GGA-PBEsol run on Cl1 Ni1 O3 Sr2, thin film exposing the (100) face, around 8 Å in thickness finished: density of states within about 0.2 eV of the Fermi energy = 0.291 states/eV per atom, spin polarization near the Fermi level = 19.16 %, highest spin moment of any atom = 0.793 Bohr magnetons
HSE run on Ir1 Mg2 Si2 (space group P4/mbm), Siᵢ (q = 0) center, 40 atoms/cell finished: density of states within about 0.4 eV of the Fermi energy = 0.139 states/eV per atom
HLE17 run on CuSnSb2 (space group I-42d), (110) surface, 10.9 Å film finished: calculated E_gap = 0.0 eV
GGA-PBEsol run on Fe1 Pd7 (space group Fmmm), Pt_{Pd} center (next to 12 Pd), on 1 of 28 sublattice sites finished: density of states within about 0.4 eV of the Fermi energy = 1.127 states/eV per atom, spin polarization near the Fermi level = -17.33 %, total magnetic moment per cell = 21.31 Bohr magnetons, highest spin moment of any atom = 3.343 Bohr magnetons
LAK run on NbMoHf2O8 (space group C222) finished: highest spin moment of any atom = 2.450 Bohr magnetons
r2SCAN+D3(BJ) run on ordered Hf₀.₆Ti₀.₄Se₁.₈Te₀.₂ (space group P3m1), Nb_{Hf} center (site 1 of 3), on 1 of 9 sublattice sites finished: density of states within about 0.4 eV of the Fermi energy = 0.282 states/eV per atom
r2SCAN+rVV10 run on Pt6Ni5Si (space group Cmmm), (010) surface, 5.8 Å film finished: calculated E_gap = 0.0 eV
HSE run on Au2 Ga1 La1 Si1(100) surface (space group P4/nmm), thickness t = 10.8 Å finished: E_vac − E_F = 4.1 eV
HSE run on SrLa2 (space group P-3m1), (10-11) surface, 12.4 Å film (remark: doubtful: it includes the strain energy of another functional's geometry) finished: E_surf = 0.6 J/m²
GGA-PBEsol run on Pd1 Te1, thin film exposing the (112̄0) face, approximately 10 Å thick, with Ni on the outermost Pd sites finished: average distance from each atom to its closest neighbor = 2.586 Å, vertical distance between the top and bottom atoms = 8.091 Å, substituent–host nearest-neighbor distance in the film = 2.469 Å
r²SCAN run on C4 N1 Nb5 (space group R3̄m), Vac_{C} (q = 0) center (site 2 of 2), 40 atoms/cell finished: average displacement of first-nearest-neighbor atoms away from the defect site = 0.050 Å, maximum host-atom displacement = 0.053 Å
r2SCAN+rVV10 run on sudovikovite (PtSe₂), Mg_{Pt} center, 16.7% Mg doping finished: density of states within about 0.4 eV of the Fermi energy = 0.299 states/eV per atom
SCAN+rVV10 run on wurtzite ZnO (space group P63mc), H substituting for O, 1 in 24 (remark: doubtful: it includes the strain energy of another functional's geometry) finished: substitution energy = 4.8 eV
r²SCAN run on C1 Fe2 Ru1 Sc1 (space group P4/mmm), Vac_{Fe} (q = 0) center, vs. pure elements, 30 atoms/cell finished: E_form = 0.8 eV
r2SCAN+rVV10 run on hexagonal LiO finished: calculated largest eigenvalue gap in the neighborhood of the Fermi level = 2.817 eV, calculated energy gap between occupied and unoccupied states = 2.817 eV; vs experiment: optical gap = 3.0 eV (powder, 295 K, UV/Vis diffuse reflectance)
GGA-PBEsol run on Al1 As3 Ga6 P4 (space group Imm2) finished: calculated largest eigenvalue gap in the neighborhood of the Fermi level = 1.240 eV, calculated energy gap between occupied and unoccupied states = 1.240 eV
PET-MAD-S 1.6 (machine-learned potential) run on Pt10SeS7 (space group P1) finished: incompressibility = 149 GPa
r²SCAN run on Ca1 Cu2 P2(100) surface (space group P4/nmm), thickness t = 4.0 Å finished: density of states within about 0.2 eV of the Fermi energy = 0.410 states/eV per atom
LDA run on Cu4 In2 Sc1 Ti1 (space group P4/mmm), Vac_{In} (q = 0) center (site 1 of 2), 32 atoms/cell finished: density of states within about 0.4 eV of the Fermi energy = 0.438 states/eV per atom
LDA run on C1 Ga1 Zr4 (space group P4/mcc) finished: volume = 17 Å^3/atom
HSE06+D3(BJ) run on Hf2 S5 Se1 Sn1 (space group P3m1), Te_{Se} center, on 1 of 4 sublattice sites finished: calculated largest eigenvalue gap in the neighborhood of the Fermi level = 0.754 eV, calculated energy gap between occupied and unoccupied states = 0.754 eV
r²SCAN run on ordered Cd₀.₈Hg₀.₂S₀.₈Se₀.₂ (space group P1), As_{S} center (site 4 of 4), on 1 of 12 sublattice sites finished: substitution energy = 2.0 eV
r²SCAN run on ordered Cd₀.₂Hg₀.₈Se₀.₄S₀.₆ (space group C2) finished: mixing energy relative to CdHg₄Se₅ and CdHg₄S₅ in the I4̄ structure = 4.324 meV per atom
r2SCAN+rVV10 run on Cr1 Cs1 Se2 (space group R3̄m), Vac_{Cs} (q = 0) center, 52 atoms/cell finished: total magnetic moment per cell = 38 Bohr magnetons, highest spin moment of any atom = 3.181 Bohr magnetons
HSE run on YCo2In (space group Pmma), (001) surface, 7.1 Å film finished: magnetic moment per atom = 0.8 μB/atom
optB88-vdW run on Li1 O3(010) surface (space group Imm2), thickness t = 9.9 Å (remark: doubtful: it includes the strain energy of another functional's geometry) finished: E_surf = 0.7 J/m²
GGA-PBEsol run on FeRu2Ni2Cu (space group C2) (remark: not the ground state) finished: average distance between Ru and its 12 nearest neighbours = 2.543 Å, average distance between Fe and its 12 nearest neighbours = 2.541 Å
GGA-PBEsol run on GeSi3 (space group Pm), As substituting for Ge (next to 4 Si), 1 in 8 finished: substitution energy = 0.3 eV
optB88-vdW run on ordered In₀.₆Ga₀.₄As₀.₄Sb₀.₆(100) surface (space group I4̄m2), thickness t = 8.7 Å finished: VBM depth below vacuum = 4.6 eV
MACE-MPA-0 (machine-learned potential) run on Ag2Cu3Al2 (space group R3m), neutral C interstitial, 28-atom cell, from the pure elements finished: E_form = 1.8 eV
r²SCAN run on Cu3 Fr1 Na2 P2 (space group R3̄m), Cs_{Fr} center, on 1 of 4 sublattice sites finished: lattice constant a = 5.217 Å, unit cell dimension c = 23.91 Å, ⟨d⟩ from the doped site to its 18 NNs = 3.962 Å, relative change in volume per atom = -0.868 %
r²SCAN run on Al4 Ir1 Pd3 (space group R3), Ag_{Ir} center, on 1 of 4 sublattice sites finished: density of states within about 0.4 eV of the Fermi energy = 0.322 states/eV per atom